First-principles data

We ran r2SCAN meta-GGA on InGa2AlO6 (Pna21) and found that its calculated direct band gap is 3.14 eV. When ordered Hg₀.₂Cd₀.₈S (R3m, No. 160) (temperature: 300, mass of: Hg, mass: 112.4) is calculated with Boltzmann equation in r²SCAN, with Hg's mass set to 112.4, the average lattice thermal conductivity at 300 K (BTE, r2SCAN) with the atomic mass of one element changed is 3.17 W/(m K), the lattice thermal conductivity along the most conductive direction at 300 K (BTE, r2SCAN, atomic mass of one element changed) is 3.58 W/(m K), the smallest principal component of the lattice thermal conductivity tensor at 300 K from the Boltzmann transport equation with r²SCAN and a modified mass for one element is 2.34 W/(m K), the r2SCAN-BTE phonon thermal conductivity anisotropy factor (highest/lowest direction) at 300 K after changing the atomic mass of one element is 1.53, the isotopically pure average lattice thermal conductivity at 300 K (r2SCAN, BTE, one element's mass changed) is 3.24 W/(m K) and the mean phonon Γ/ω at 300 K (r2SCAN BTE, atomic mass of one species altered) is 2.56 %. When CaZnO2 (Pmc21) is calculated with HSE06 hybrid DFT, the calculated direct band gap is 3.59 eV, the D_calc is 3.95 g/cm^3 and the energy above the convex hull of competing phases is 92 meV/atom. When B₂OsSc (Pnma, No. 62) is calculated with r2SCAN meta-GGA, the bulk modulus K is 240 GPa. We ran r2SCAN meta-GGA on Ga₅Ir₆Mn (Immm, No. 71) (remark: the magnetic order is undecided) and found that its magnetic moment per atom is 0.00 Bohr magnetons per atom. When Al₃CaLaO₇ (P2₁, No. 4) is calculated with HSE06 hybrid DFT, the calculated direct band gap is 6.18 eV, the calculated Eg (with SOC) is 6.01 eV, the D_calc is 3.93 g/cm^3 and the energy above the convex hull of competing phases is -4 meV/atom. When double perovskite CaO₆Sr₂Te (0 1 1) is calculated with r2SCAN meta-GGA, the surface formation energy is 1.25 J/m2. When C₂GaV₅ (0 1 5) (Immm, No. 71) is calculated with r2SCAN meta-GGA, the E_vac − EF is 3.82 eV. We ran r2SCAN meta-GGA on CoSnU (P6̄2m, No. 189) and found that its maximum on-site magnetic moment is 2.22 μB, its Js is 0.42 T and its magnitude of the spin polarisation P at the Fermi energy is 60 %. In experiments on it, the saturation moment per atom is 0.4033 μB. We ran r2SCAN meta-GGA on Cu₂S₂SiTe₂Zn (Fmm2, No. 42) and found that its heat of formation is -0.38 eV atom⁻¹. We ran HSE06 hybrid DFT on ordered Mg₀.₂₅Hg₀.₂₅Zn₀.₅S (I4̄, No. 82) and found that its magnetic moment per atom is 0.00 Bohr magnetons per atom. We ran r2SCAN meta-GGA on GeO₄Zn₂ (Pnma, No. 62) and found that its magnetic moment per atom is 0.00 Bohr magnetons per atom.